Formula; Space group; System; Functional; Remark; Result; lab value
Mn4NiC2As; P-6m2; -; r2SCAN; -; magnetic moment 1.39 μB per atom; -
VPdN2; I-42d; -; PET-OMat-S (machine-learned potential); -; formation energy -0.27 eV per atom; -
orthorhombic CLu3P; Cmcm; -; PET-OMAD-S (machine-learned potential); -; formation energy -0.84 eV per atom; -
trigonal N2SeU2; P-3m1; -; AM05; -; magnetic moment 0.51 μB per atom; -
monoclinic Nb9Ta2; C2/m; -; PET-OMAD-S (machine-learned potential); without LO-TO splitting; highest zone-center phonon 199 cm⁻¹; -
C; Fd-3m; -; PBEsol; -; "shear modulus (Hill average) 526.0 GPa; Young's modulus (Hill average) 1136 GPa; elastic constant C11 1069 GPa; elastic constant C12 141.5 GPa; elastic constant C44 572.3 GPa"; shear modulus 534 GPa, Young's modulus 1000 GPa (diamond, 298 K), C11 1076 GPa (diamond, single crystal, 298 K, adiabatic), C12 124 GPa (diamond, single crystal, 298 K, adiabatic), C44 576 GPa (diamond, 300 K)
Pt2Ni3B2; C2/m; at 3 GPa; LDA; -; calculated band gap 0.00 eV; -
orthorhombic GeIr; Pnma; at 12 GPa; WC; -; density of states within about 0.2 eV of the Fermi level 0.509 states/eV per atom; -
orthorhombic Ag2S2SnTe; Cmc21; +1% uniaxial strain along [100]; HSE06; -; "lattice constant a 12.63 Å; lattice constant b 7.399 Å; lattice constant c 7.093 Å; density 5.271 g/cm³; mean distance to the nearest neighbour 2.511 Å; shortest distance from S to its first shell of neighbours 2.380 Å"; -
rhombohedral Co2RuSc4Zn; R-3m; -; HSE06; -; formation energy -0.36 eV per atom; -
C8H8O2Te2; P-1; at 1.5 GPa; HSE06+D3(BJ); doubtful; calculated band gap 0.32 eV; -
trigonal CZr2; P-3m1; -; PBEsol; -; volume 16.8 Å³ per atom; -
monoclinic CdSe3Te2Zn4; Cm; +0.8% biaxial strain in the (001) plane; vdW-DF3-opt2; -; calculated band gap 0.52 eV; -
tetragonal Cu4Ti3; I4/mmm; -1.6% uniaxial strain along [001]; EAM (force field); -; "energy relative to the unstrained cell 0.420 meV/atom; uniaxial stress, positive in tension -0.684 GPa"; -
rhombohedral CoMn3Pb2V2; R3m; -; SG4; doubtful: the average over energy may be far from the value at the Fermi level itself, and can even change the other way; density of states within about 0.2 eV of the Fermi level 0.733 states/eV per atom; -
tetragonal AgAl4NiRu2; P4mm; -; PET-OMat-S (machine-learned potential); -; "shear modulus (Hill average) 65.09 GPa; Young's modulus (Hill average) 169.1 GPa; elastic constant C11 234.9 GPa; elastic constant C12 104.1 GPa; elastic constant C13 116.8 GPa; elastic constant C33 149.8 GPa"; -